Simulation summary

## Ga2AlInO6 (space group R3, No. 146)
MACE-MPA-0+D3(BJ) (machine-learned potential) results
bulk modulus: 197 GPa

## PtRu11 (space group Pmm2, No. 25)
MACE-MPA-0 (machine-learned potential) results
bulk modulus: 346 GPa

## Pd3Ir2(0 0 1) surface (space group Immm, No. 71), 13.6 Å slab
DFT (PBE) results
density of states within about 0.2 eV of the Fermi level: 1.467 states/eV per atom

## BiSbS3 (space group Cm)
PBE+D3(BJ) results
mean spacing of the layers: 8.821 Å

## RuIrGeSi (space group P4mm), (110) surface, 4.1 Å film
DFT (r2SCAN) results
surface energy: 1.51 J/m²

## ZnCd2S2Se(1 0 0) surface (space group I-4m2, No. 119), 6.1 Å slab
r²SCAN+D4 results
electron affinity: 3.89 eV

## TaMoS4 (space group P-6m2), neutral Ta vacancy, 24-atom cell
optB88-vdW results
density of states within about 0.4 eV of the Fermi level: 0.286 states/eV per atom

## TiZrS4 (space group P2_1/m, No. 11), neutral vacancy on the sulfur sublattice (next to 1 Ti and 2 Zr), simulation box of 24 atoms
DFT (PBE) results
remark: doubtful: the moment doesn't fit the electron count, so bands are partly filled on this k-mesh
net spin moment of the cell: 1.284 μB
largest spin moment on one atom: 0.299 μB

## Janus SnSSe
DFT-LDA results
calculated band gap: 0.59 eV
lab value: SnSSe (alloy, P-3m1): band gap = 1.59 eV (nanostructure, diffuse reflectance)

## Li9Al4 (space group P-1), Ge substituting for Al (site 1 of 2), 1 in 8
PBE+D3 results
remark: doubtful: it includes the strain energy of another functional's geometry
substitution energy: -0.66 eV

## rhombohedral Bi(0001) surface (space group R-3m, No. 166), 3.9 Å slab
WC results
remark: doubtful: it includes the strain energy of another functional's geometry
surface energy: 0.24 J/m²
lab value: Bi (phase not stated): mean surface energy = 0.5 J/m² (513 K)

## Hf2CN (space group R-3m, No. 166), neutral antisite carbon on the nitrogen sublattice, 28-atom host supercell, chemical potentials taken from the elemental phases
TPSS results
remark: doubtful: it includes the strain energy of another functional's geometry
formation energy: 1.47 eV

## CaF2 (space group I4/mmm, No. 139), scandium substituting for calcium, +1% biaxial strain in the (001) plane, 1/8 doping
PBE0 results
calculated widest gap near the Fermi level: 7.373 eV
calculated gap between filled and empty levels: 2.240 eV
net spin moment of the cell: 1 μB
largest spin moment on one atom: 0.828 μB
lab value: undoped CaF2 (Fm-3m): band gap = 12.5 eV

## Cr2MoGe6(0 0 1) surface (space group C222, No. 21), 20.0 Å slab
DFT (PBE) results
remark: doubtful
surface energy: 1.09 J/m²

## B1 SrSe(1 1 0) surface, 13.2 Å slab
SevenNet-l3i5 (machine-learned potential) results
surface energy: 0.70 J/m²

## SnHfO4(1 0 0) surface (space group Cmmm, No. 65), 10.2 Å slab
DFT (PBEsol) results
ionization energy: 7.36 eV

## Sn3Sc (space group P6_3/mmc, No. 194), lutetium substituting for scandium, Lu doping level: 16.7%
rSCAN results
density of states within about 0.4 eV of the Fermi level: 0.545 states/eV per atom

## AlInNSb(11-20) surface (space group P3m1, No. 156), 5.8 Å slab
DFT (PBE) results
remark: doubtful: it includes the strain energy of another functional's geometry
surface energy: 0.31 J/m²

## Bi2Sb2Se3Te3 (space group Cm), sheet, 2 layers
PBE+D3(BJ) results
calculated smallest direct gap: 0.444 eV

## InGaSb2 (space group P3m1, No. 156), neutral antisite antimony on the indium sublattice, 36-atom host supercell, chemical potentials taken from the elemental phases
PET-OMat-S (machine-learned potential) results
formation energy: 1.14 eV

## hexagonal-diamond Ge (space group P63/mmc), (0001) surface, 16.8 Å film, hydrogen-capped
DFT (PBE) results
surface energy relative to the bulk and H2 molecules: 0.286 J/m²

## MnHf2As2 (space group Cm, No. 8)
DFT (PBEsol) results
calculated band gap: 0.00 eV

## InPtLa(10-10) surface (space group P-62m, No. 189), 6.6 Å slab
DFT (PBEsol) results
work function: 2.75 eV

## TlNi2S2 (space group I4/mmm, No. 139)
DFT (PBEsol) results
density of states within about 0.4 eV of the Fermi level: 0.918 states/eV per atom

## InScN2 (space group Cm), (010) surface, 7.1 Å film
DFT (PBEsol) results
electron affinity: 3.22 eV

## Hg2MgTe3 (space group I-4m2, No. 119)
DFT (PBEsol) results
formation energy: -0.36 eV per atom

## Zn2BeS2Te(0 1 0) surface (space group Imm2, No. 44), 7.8 Å slab
DFT (PBEsol) results
ionization energy: 4.90 eV

## ZnNaSb(1 0 0) surface (space group P4/nmm, No. 129), 11.0 Å slab
r²SCAN+D3(BJ) results
calculated smallest direct gap: 0.208 eV

## GaInScZr3 (space group P3m1, No. 156)
MACE-MPA-0 (machine-learned potential) results
volume: 21.4 Å³ per atom

## ZnSiO3(1 0 0) surface (space group C2/m, No. 12), 5.9 Å slab
HSE06@PBE results
calculated smallest direct gap: 4.575 eV

## Sn3Si5 (space group P-43m, No. 215), neutral vacancy on the silicon sublattice (next to 4 Si), tin-rich, 32 atoms/cell
r²SCAN+rVV10 results
remark: doubtful: it includes the strain energy of another functional's geometry
formation energy: 4.16 eV

## Cs2SiF6(1 1 0) surface (space group Fm-3m, No. 225), 6.3 Å slab
PET-MAD-S 1.6 (machine-learned potential) results
surface energy: 0.21 J/m²